DFT results

## LiPbIrH6 in F-43m
r2SCAN results
remark: without LO-TO splitting
top zone-centre optical mode: 2039 1/cm

## STe2 in Fmmm
optB88-vdW results
bulk elastic modulus: 47 GPa

## Au2CdGeSe2Te2 in Fmm2
MACE-MPA-0 (machine-learned potential) results
volume per atom: 30 A^3/atom

## cinnabar (HgS) in P3221, +0.75% shear strain between [0001] and [1-100]
rVV10 results
strain energy Es: 0.078 meV atom⁻¹
shearing stress: 0.134 GPa

## Ti6W3Ni2Pd in Immm
r2SCAN results
enthalpy of formation: -0.2 eV per atom

## L11 PdPt
HISS results
average DOS within approximately ±0.2 eV of the Fermi level: 1.033 states/eV per atom
average electron speed at the Fermi level: 5.147 10⁵ m/s

## In4GaAsSb4 in R3m, at 1.5 gigapascals
r2SCAN results
a-axis lattice constant: 4.471 Å
cell length c: 54.85 Å
crystal density: 5.725 g cm⁻³
mean nearest-neighbour (NN) spacing: 2.700 Å
smallest first-neighbour distance of arsenic: 2.625 Å
longest As bond length in the first coordination shell: 2.694 Å

## Zr3Co in Cmcm, shear strain of +0.75% between the [010] and [001] directions
PET-OMAD-S (machine-learned potential) results
strain energy Es: 0.103 meV atom⁻¹
shearing stress: 0.226 GPa

## HfNbC2 in R-3m, +3% biaxial strain in the (11-20) plane
LDA results
volume per atom: 12 A^3/atom

## TiAl3-type VPd3, (001) plane strained biaxially by +2%
MEAM (force field) results
volume per atom: 15 A^3/atom
experimental value: unstrained VPd3 (I4/mmm): volume = 14.34 Å³/atom (diffraction)

## HfSnO4 in C2/c
r2SCAN results
a-axis lattice constant: 6.840 Å
cell length b: 10.55 Å
cell length c: 5.047 Å
crystal density: 8.825 g cm⁻³
mean nearest-neighbour (NN) spacing: 2.025 Å
∠(a, c) of the conventional cell: 131.7 deg

## monoclinic zirconia, ε_[010] = -2.4%, uniaxial
PET-OMat-S (machine-learned potential) results
mean phonon thermal conductivity κph at a temperature of 300 K: 8.841 W/mK
average lattice thermal conductivity of the isotopically pure crystal at 300 K: 8.919 W/mK
experimental value: ZrO2 (monoclinic, P21/c): thermal conductivity = 7.1 W/(m K) (ceramic, 298 K, undoped)

## CdHg3TeSe3 in Cm
r2SCAN results
Γ-point frequency of the computational cell's topmost phonon branch: 178.1 1/cm
alloy formation enthalpy from the I-42m parent compounds CdHg3Se4 and CdHg3Te4: 6.131 meV atom⁻¹

## NiCu3 in Pmmm
PBEsol results
electron-phonon coupling strength λ: 0.091
average distance an electron travels between collisions at 300 K: 31.58 nm

## BiSbV2O8 in P2
r2SCAN results
enthalpy of formation: -2.1 eV per atom

## scandium iodide in R-3, (0001) plane strained biaxially by -3%
PET-OMat-S+D3(BJ) (machine-learned potential) results
volume per atom: 35 A^3/atom

## VRh7 in Fm-3m
r2SCAN+rVV10 results
enthalpy of formation: -0.2 eV per atom

## HfWCS in P-6m2
HISS results
average DOS within approximately ±0.2 eV of the Fermi level: 0.360 states/eV per atom

## Heusler LuPd2Sn
r2SCAN results
average DOS within approximately ±0.2 eV of the Fermi level: 0.409 states/eV per atom
average electron speed at the Fermi level: 6.132 10⁵ m/s
intraband plasma frequency ωp (isotropic average): 4.903 eV
⟨ρλ⟩ (orientational average): 13.74 10⁻¹⁶ Ω m²

## BaMgO2 in P4/nmm, at 16 gigapascals
PBEsol+D3(BJ) results
computed bandgap: 2.8 eV

## HgTeSeS in C2/m
HSE06+D3 results
remark: doubtful: the cell and its end members may not have kept one structure
alloy formation enthalpy from the C2/m parent compounds HgTeSe2 and HgTeS2: 3.722 meV atom⁻¹

## wurtzite zinc selenide in P63mc
PBEsol results
remark: without LO-TO splitting
top zone-centre optical mode: 214 1/cm
experimental value: ZnSe (zinc blende, F-43m): highest zone-centre phonon = 205 cm⁻¹ (powder, 300 K, Raman scattering)

## Ru2GaAl in P4/mmm
PBEsol results
θD from elastic constants: 483.6 K

## RuPtO4 in Cmmm, at 4 GPa
optPBE-vdW results
average DOS within approximately ±0.2 eV of the Fermi level: 0.674 states/eV per atom